crystal	space group	experimental value	theory	atomic volume [Å^3/atom]
MnNpO6H2	P-1, No. 2	-	DFT-r2SCAN	11
orthorhombic sulfur	-	volume 26.15 Å³/atom (293 K, diffraction)	r2SCAN+rVV10	25
RuMnTaGe	F-43m, No. 216	-	DFT-r2SCAN	14
CoTa4B	P4/mcc, No. 124	-	DFT-r2SCAN	14
IrNi5Te12	C2/m, No. 12	-	r2SCAN+rVV10	24
GaAu3Y4	Pmm2, No. 25	-	DFT-r2SCAN	24
Ag5LuBa2S6	C2/m, No. 12	-	DFT-r2SCAN	23
IrBa2O6	Fm-3m, No. 225	-	DFT-r2SCAN	15
Ta4TiB6	Cmmm, No. 65	-	DFT-r2SCAN	11
SnInLiSe4	I-4, No. 82	-	r2SCAN+rVV10	28
C24H36CoN2O8	P1, No. 1	-	r2SCAN+rVV10	9
BeLiCsI4	P21/m, No. 11	-	r2SCAN+rVV10	37
VCrC	Fdd2	-	DFT-r2SCAN	10
UPtCdO6	P-31c, No. 163	-	DFT-r2SCAN	13
Al2InLa5	I4/mcm, No. 140	-	DFT-r2SCAN	32
GaTlNaBr3	P21/m, No. 11	-	r2SCAN+rVV10	30
RhAlSe3	Pnma, No. 62	-	DFT-r2SCAN	24
C13H8O3S	C2/c, No. 15	-	r2SCAN+rVV10	10
Li2SrThF8	I-4	-	DFT-r2SCAN	14
Ni4MgTl4O12	P1, No. 1	-	r2SCAN+U	12
YMgCu2Si2	P-3m1	-	DFT-r2SCAN	16
ZrAg2Cl6	R-3, No. 148	-	r2SCAN+rVV10	24
Sr2CuAgN	P4/mmm	-	DFT-r2SCAN	22
Na3NdEr2Te6	C2/m	-	r2SCAN+rVV10	31